Calculated properties

[r²SCAN] Ti₁₅RuS₃₂ (titanium ruthenium sulfide) (R3̄m), (101̄1) facet: surface energy σ = 0.44 J/m²
[r²SCAN+rVV10, against HSE06's band edges] Pb₂Ti₃O₈ (lead titanium oxide) (C2/m), manganese on the titanium site: acceptor ionization energy ΔE_A from the valence band edge = 1.91 eV
[r²SCAN] ZnAu₂F₈ (zinc gold fluoride) (P2₁/c): total magnetic moment per atom = 0.00 μB per atom
[r²SCAN] chalcopyrite InLiTe₂ (102) surface: surface energy σ = 0.36 J/m²
[r²SCAN] Ba₇HgAl₁₆O₃₂ (barium mercury aluminum oxide) (P1): D_calc = 4.23 g/cm^3, formation energy with respect to competing phases = 21 meV per atom, atomization energy per atom = 6.11 eV per atom
[r²SCAN+rVV10] RbSH (P2₁/m): STH level depth = 2.31 eV, self-trapping energy E_ST of a hole = 0.65 eV
[r²SCAN] Pd₅AgTe (palladium silver telluride) (P4/mmm): volume per atom = 17.2 A^3/atom
[the study of adsorption in HSE06+D4 (starting from r²SCAN+rVV10's structures)] Y₂ScN₃ (yttrium scandium nitride) (P3̄m1), (101̄2) facet: ΔE_ads(CO) at the HSE06-D4 level = -1.66 eV
[the study of adsorption in HSE06 (starting from r²SCAN's structures)] AgMg2InS4 (Pmn21), (010) surface, slab: large: CO adsorption energy (HSE06) = -0.30 eV
[r²SCAN0] Mg₁₅CuSi₈O₃₂ (C2/m) (remark: the magnetic order is undecided): total magnetic moment per atom = 0.02 μB per atom
[r²SCAN] intermetallic Ti₂Ni₃Zn (P6₃/mmc): bulk modulus = 174 GPa
[r²SCAN+rVV10, against HSE06's band edges] Cd3Te2S (P3m1), Cr on Cd's site: donor energy level below the bottom of the conduction band = 0.52 eV, deepest defect transition level, from the nearer of the VBM and CBM = 0.48 eV
[an estimate of Ce³⁺'s light (PBEsol ΔSCF and a learned potential's force constants, scaled to measurement)] YLiSiO₄ (Pnma): est. Ce(III) 5d-to-4f transition energy in emission = 3.37 eV
[HSE06, as a correction to r²SCAN+rVV10] Sr₃Be₂O₅ (strontium beryllium oxide) (P2₁/c), (102̄) facet: ionisation energy calculated with HSE06 = 5.49 eV, E_vac − E_CBM (HSE06, most stable face) = -0.03 eV
[HSE] CaAl2Si2-type Mg₂BaAs₂: calculated E_g^dir = 2.21 eV, calculated E_gap with SO coupling = 1.57 eV
[HSE] CaMoO₄ (calcium molybdenum oxide) (I4₁/amd): calculated bandgap = 5.27 eV; vs experiment: CaMoO4 (I41/a): band gap 4.76 eV (single crystal, optical absorption edge)
[the study of a defect (r²SCAN, against HSE06's band edges)] γ-orthorhombic B, substitutional magnesium impurity: defect formation energy at mid-gap under the most favorable growth conditions = 4.01 eV
[r²SCAN] intermetallic Nb₅Ga₁₃ (110) surface (Cmmm): work function Φ = 4.34 eV
[r²SCAN] intermetallic Mn₄Co₃ (011̄2) surface (R3̄): surface energy σ = 2.58 J/m²
[HSE] HoMnO₄ (holmium manganese oxide) (I4₁/amd) (remark: 4f levels left out): calculated E_g^dir = 3.26 eV
[r²SCAN] Ba2PaP3 (C2/m): bulk modulus = 59 GPa
[r²SCAN] Sc₅AsS₄ (C2/m): bulk modulus = 102 GPa
[r²SCAN] YAgSi (P-62m), neutral Y vacancy, Y-rich: E_form = 4.09 eV
[r²SCAN+rVV10] β-TaBiO₄: electron effective mass = 1.36 m_e
[evGW0] Cd₂ZnS₃ (cadmium zinc sulfide) (Cmc2₁): calculated bandgap = 2.92 eV
[r²SCAN+U, scaled to measurement] CaBa₂TeO₆ (Fm3̄m): r2SCAN+U-derived photon energy of Mn(II) emission = 2.34 eV
[r²SCAN+rVV10] rocksaline MoMgN₂: D_calc = 6.42 g/cm^3, formation energy with respect to competing phases = -239 meV per atom, atomization energy per atom = 5.48 eV per atom
[r²SCAN] SnBaGe₃O₉ (P6̄c2): volume per atom = 15.3 A^3/atom; vs experiment: volume 15.04 Å³/atom (diffraction)
[r²SCAN+rVV10] Ag₃InGa₂Se₆ (silver indium gallium selenide) (I4̄), neutral silver vacancy, Ag-rich conditions: E_form = 0.58 eV
[r²SCAN] Sn8Ge15VO48 (P1) (remark: the magnetic order is undecided): largest local moment = 0.69 μ_B, magnetization = 0.01 T, lowest energy among non-FM spin configurations, referenced to FM = 0.0 meV per magnetic atom
[r²SCAN] ScRu₂Sb (scandium ruthenium antimonide) (Fm3̄m): rigidity modulus = 115 GPa, elastic modulus = 289 GPa
[r²SCAN+U+rVV10] dehydrated dioptase (CuSiO₃): largest local moment = 0.71 μ_B, magnetization = 0.00 T, lowest energy among non-FM spin configurations, referenced to FM = -14 meV per magnetic atom